Calculated properties

compound	space group	system	observed	functional	result
rock-salt TaC	Fm-3m	-	plasma energy 7.9 eV (fit to optical phase data)	PBEsol	density of electronic states g(E) within roughly 0.2 eV on either side of the Fermi level 0.314 states/eV per atom; average band velocity magnitude at E_F 9.615 10⁵ m/s; ħω_p (directional average) 8.279 eV; orientationally averaged ρλ figure of merit 6.975 10⁻¹⁶ Ω m²
Ca2 O6 Pb1 Sn1	C2/m	-	-	PBE	formation energy -1.96 eV per atom
C3 Sc4	R-3m	-	-	PET-MAD-S 1.6 (machine-learned potential)	atomic volume 16.1 Å³ per atom
Co2 Fe3 Ni1	P-3m1	using the Fe₃Co₂Pd cell parameters	-	optB86b-vdW	density of electronic states g(E) within roughly 0.2 eV on either side of the Fermi level 1.276 states/eV per atom; spin polarization near E_F -76.38 %; largest atomic spin magnetic moment 2.775 μ_B
BaFe2P2I2	Immm	spins alternating (100) planes	-	PBEsol	net spin moment 0.00 μ_B/atom
InNaO	P4/mmm	-	-	PET-OMAD-S (machine-learned potential)	atomic volume 16.7 Å³ per atom
Au1 In1 O1	Cmme	(001) in-plane biaxial strain of -2.25%, no out-of-plane cell relaxation	-	PBE	density of electronic states g(E) within roughly 0.2 eV on either side of the Fermi level 0.081 states/eV per atom; strain energy E_s 7.785 meV/atom; average in-plane normal stress (+ tensile, − compressive) -2.427 GPa
Cl3 In2 Mn2 N3	P-6m2	-	-	LDA	calculated electronic band gap 0.00 eV
ordered CdSe₀.₅Te₀.₅	R3m	biaxial ε_∥ = -2.4%, (0001) plane	-	HSEsol	calculated electronic band gap 0.79 eV
Cu1 Ga1 S2	P4/mmm	-1.6% strain applied along the [001] axis	unstrained Cu1 Ga1 S2 (I-42d): volume 18.72 Å³/atom (diffraction)	PBE+D3(BJ)	atomic volume 15.4 Å³ per atom
Co3 Ge1 Ir1 Si3	R3	-	-	PBE	softest optical mode frequency at q = 0 (negative if unstable) 123.2 1/cm
ordered Sc₀.₆In₀.₂Al₀.₂N	R3m	-	-	LDA	unit-cell edge length a 3.120 Å; lattice constant c 37.72 Å; mass density 5.432 g/cc; mean nearest-neighbour distance 2.178 Å; minimum distance from N to its nearest neighbors 2.117 Å; distance from nitrogen to the furthest atom in its first coordination sphere 2.265 Å